## wurtzite SiGe (P63mc), (10-10) surface, 13.6 Å film, hydrogen-capped
DFT (PBE) results
calculated Eg^dir: 0.709 eV

## theta-alumina
SCAN results
calculated Eg^dir: 5.691 eV
measured: Al2O3 (R-3c): band gap = 9.6 eV (XPS valence edge plus core-level electron energy loss onset)

## InGa5Se4S2 (Cm), sheet, 1 layer
PBE+D3(BJ) results
calculated Eg^dir: 2.168 eV

## tetragonal tungsten trisulfide (P4/ncc, No. 130), atomically thin sheet, 1-layer
PBE+D3(BJ) results
calculated Eg^dir: 1.131 eV

## tetragonal S2 Sc2 Se1 (100) (I-4m2, No. 119), 5.7 Å thick film
r²SCAN+D3(BJ) results
remark: doubtful: the gap is so narrow that the bands may be crossed or inverted
calculated Eg^dir: 0.156 eV

## CuPt-ordered InGaAs2 (R3m), (11-20) surface, 10.4 Å film
HSE03 results
calculated Eg^dir: 1.352 eV
measured: Ga0.5In0.5As (alloy, F-43m): band gap = 0.72 eV (polycrystal, 300 K, direct, n = 5e16 to 2.5e18 cm-3, photoconductivity)

## monoclinic Ag3 Cs1 S2 (100) (C2/m, No. 12), 14.6 Å thick film
r2SCAN meta-GGA results
calculated Eg^dir: 0.804 eV

## trigonal As1 B1 In1 P1 (11-20) (P3m1, No. 156), 7.4 Å thick film
revPBE results
calculated Eg^dir: 1.169 eV

## tetragonal silver gallium sulfide (110), 8.0 Å thick film
PBE0@PBE results
calculated Eg^dir: 3.693 eV
measured: bulk AgGaS2 (chalcopyrite, I-42d): band gap = 2.7 eV (298 K)

## stishovite (silica) (P42/mnm, No. 136), (100) surface, 6.3 Å thick film
HSEsol results
calculated Eg^dir: 6.472 eV
measured: bulk SiO2 (P42/mnm): optical gap = 8.75 eV (single crystal, 290 K, optical absorption threshold)

## GeSc2SeTe3 (Imm2)
HSE06 hybrid DFT results
calculated Eg^dir: 0.906 eV

## rhombohedral C1 In2 Te1 (11-20) (R3m, No. 160), 7.9 Å thick film
PBEsol+D3(BJ) results
calculated Eg^dir: 0.767 eV